MgFe6Ge6 in P6/mmm by DFT-PBE → highest magnetic moment on any atom 1.62 μ_B, magnetisation μ_0M 0.00 T, absolute spin polarisation at the Fermi level 0.0 %, ferromagnetic stabilization energy relative to the lowest competing magnetic order -26 meV per magnetic atom [observed: ordered moment = 1.59 μB (for Fe, powder neutron diffraction)]
CoFeF6 in P-1 by r²SCAN+U → highest magnetic moment on any atom 4.06 μ_B, magnetisation μ_0M 0.00 T, ferromagnetic stabilization energy relative to the lowest competing magnetic order -146 meV per magnetic atom
CeNaSe₂ in R-3m by DFT-PBE → highest magnetic moment on any atom 0.98 μ_B, magnetisation μ_0M 0.10 T, ferromagnetic stabilization energy relative to the lowest competing magnetic order 0.0 meV per magnetic atom
AlVHf in R-3m by DFT-r2SCAN → highest magnetic moment on any atom 1.11 μ_B, magnetisation μ_0M 0.08 T, absolute spin polarisation at the Fermi level 2 %, ferromagnetic stabilization energy relative to the lowest competing magnetic order -13 meV per magnetic atom
Sc₃FeO₆ in R32 by r²SCAN+U → highest magnetic moment on any atom 3.96 μ_B, magnetisation μ_0M 0.00 T, ferromagnetic stabilization energy relative to the lowest competing magnetic order -95 meV per magnetic atom
MnNi₂F₆ in P-42₁m by r²SCAN+U → highest magnetic moment on any atom 4.22 μ_B, magnetisation μ_0M 0.00 T, ferromagnetic stabilization energy relative to the lowest competing magnetic order -23 meV per magnetic atom
Gd2BeO4 in Cmc21 by DFT-r2SCAN → highest magnetic moment on any atom 6.82 μ_B, magnetisation μ_0M 0.00 T, ferromagnetic stabilization energy relative to the lowest competing magnetic order -4 meV per magnetic atom
TcAgCl₆ in P-1 by r²SCAN+rVV10 → highest magnetic moment on any atom 1.66 μ_B, magnetisation μ_0M 0.13 T, absolute spin polarisation at the Fermi level 100 %, ferromagnetic stabilization energy relative to the lowest competing magnetic order 13 meV per magnetic atom
Fe₄K₃Cl₁₂ in Pm by r²SCAN+U+rVV10 (remark: the magnetic order is undecided) → highest magnetic moment on any atom 3.90 μ_B, magnetisation μ_0M 0.19 T, absolute spin polarisation at the Fermi level 59 %, ferromagnetic stabilization energy relative to the lowest competing magnetic order -2 meV per magnetic atom
Mn₃CdTe₄ in I-42m by DFT-r2SCAN → highest magnetic moment on any atom 4.38 μ_B, magnetisation μ_0M 0.00 T, ferromagnetic stabilization energy relative to the lowest competing magnetic order -72 meV per magnetic atom
Ti₂MnO₄ in I4₁/a by r²SCAN+U → highest magnetic moment on any atom 4.06 μ_B, magnetisation μ_0M 0.43 T, ferromagnetic stabilization energy relative to the lowest competing magnetic order -19.7 meV per magnetic atom
Co₁₂Mn₅Y₂ in R-3m by DFT-r2SCAN → highest magnetic moment on any atom 3.53 μ_B, magnetisation μ_0M 1.64 T, absolute spin polarisation at the Fermi level 31 %, ferromagnetic stabilization energy relative to the lowest competing magnetic order 34 meV per magnetic atom
MnCeSi₂ in Cmcm by DFT-r2SCAN → highest magnetic moment on any atom 3.41 μ_B, magnetisation μ_0M 0.00 T, absolute spin polarisation at the Fermi level 0.0 %, ferromagnetic stabilization energy relative to the lowest competing magnetic order -71 meV per magnetic atom [observed: ordered moment = 2.24 μB (for Mn, 2 K, neutron powder diffraction), saturation moment per atom = 0.5 μB (powder, 4.2 K, magnetisation extrapolated to infinite field)]
EuYB2O6 in Fm-3m by DFT-r2SCAN → highest magnetic moment on any atom 6.03 μ_B, magnetisation μ_0M 0.83 T, absolute spin polarisation at the Fermi level 100 %, ferromagnetic stabilization energy relative to the lowest competing magnetic order 19 meV per magnetic atom
FeMnSr₂O₆ in Fm-3m by r²SCAN+U → highest magnetic moment on any atom 3.59 μ_B, magnetisation μ_0M 0.76 T, absolute spin polarisation at the Fermi level 22 %, ferromagnetic stabilization energy relative to the lowest competing magnetic order 38 meV per magnetic atom
Li2CoGeO4 in Pmn21 by DFT-r2SCAN → highest magnetic moment on any atom 2.44 μ_B, magnetisation μ_0M 0.00 T, ferromagnetic stabilization energy relative to the lowest competing magnetic order -6.4 meV per magnetic atom